* Cd2Ga3P3Se2 in P2_1: r2SCAN+rVV10 calculated least direct gap 1.47 eV
* NiTeO3 in R-3: HSE06 calculated least direct gap 3.74 eV
* LaCuSiTe4 in P4/nbm: r2SCAN+rVV10 calculated least direct gap 0.56 eV
* KNaTi2Te4 in P-3m1: r²SCAN calculated least direct gap 0.35 eV
* Zr4Sb2O13 in C2/c: HSE06 calculated least direct gap 3.87 eV, calculated band gap with spin-orbit coupling 3.87 eV
* MnGeTeO6 in P321: HSE06+D3 calculated least direct gap 2.11 eV, density 6.10 g/cm³
* ordered Cs0.6Rb0.4Au in R-3m: HSE06 calculated least direct gap 2.55 eV, calculated band gap with spin-orbit coupling 2.48 eV
* MgBeS2 in P3m1: r2SCANh calculated least direct gap 4.53 eV, density 2.41 g/cm³, energy above competing phases 175 meV/atom
* Zn2As2O7 in C2/m: HSE06 calculated least direct gap 4.64 eV
* CsPaSe3 in Cmcm: HSEsol calculated least direct gap 2.16 eV, density 6.08 g/cm³, energy above competing phases 8 meV/atom
* SrMn2P2 in P-3m1: HSE06 calculated least direct gap 2.15 eV
* B7C6N7 in R3m: r²SCAN calculated least direct gap 3.67 eV
* MnO in Pca2_1: HSE06 calculated least direct gap 2.03 eV, density 4.34 g/cm³, energy above competing phases 21 meV/atom; vs lab value: MnO (manganosite, Fm-3m): density 5.46 g/cm³
* In2SnO2 in Pbcm: r2SCAN+rVV10 calculated least direct gap 0.39 eV
* V2O5 in P2, non-spin-polarized: r2SCAN+rVV10 calculated least direct gap 1.69 eV; vs lab value: V2O5 (Pmmn): smallest direct gap 2.3 eV (powder, diffuse reflectance)
* SnNbF6 in P2_1/c: r2SCAN+rVV10 calculated least direct gap 0.98 eV
* YRuO4 in P21/c: HSE06 calculated least direct gap 1.89 eV
* ZrTcO4 in I41md: HSE06 calculated least direct gap 2.31 eV
* BaMnTaN3 in Fddd: r²SCAN calculated least direct gap 1.07 eV
* Fe2TcO5 in P-3c1: HSE06 calculated least direct gap 2.37 eV, density 5.86 g/cm³, energy above competing phases 33 meV/atom
* ZnGa2Al2As4S in R3m: HSE06 calculated least direct gap 1.67 eV, density 4.37 g/cm³, energy above competing phases 6 meV/atom
* Ga2Ge3N4 in P1: r²SCAN calculated least direct gap 1.12 eV
* CoFeVO5 in Pnma: r2SCAN+U calculated least direct gap 2.13 eV
* YPO4 in P-4m2: r²SCAN calculated least direct gap 4.91 eV; vs lab value: YPO4 (I41/amd): optical gap 8.55 eV (powder, 7 K, exciton peak in VUV luminescence excitation spectrum)
* LiZn2FeS4 in Pmc2_1: HSE06 calculated least direct gap 0.84 eV
* SnCl2 in Fm-3m: HSE06 calculated least direct gap 4.54 eV, calculated band gap with spin-orbit coupling 3.51 eV; vs lab value: SnCl2 (Pnma): band gap 3.9 eV (300 K, diffuse reflectance)
* LiAlO2 in Pmmn: HSE06 calculated least direct gap 7.12 eV, density 3.40 g/cm³, energy above competing phases 115 meV/atom; vs lab value: LiAlO2 (phase not stated): density 2.554 g/cm³
* Cu2SnO4 in I4_1/amd: HSE06 calculated least direct gap 2.92 eV, density 6.09 g/cm³, energy above competing phases 114 meV/atom
* SiSe in P2_1/c: r2SCAN+rVV10 calculated least direct gap 0.54 eV
* Cs10Ge4MoS16 in Cm: HSE06 calculated least direct gap 2.43 eV, calculated band gap with spin-orbit coupling 2.43 eV
* Li5MgSbTe2 in P3m1: HSE06 calculated least direct gap 2.92 eV, calculated band gap with spin-orbit coupling 1.88 eV
* SrCu4O3 in C2/m: r²SCAN calculated least direct gap 1.42 eV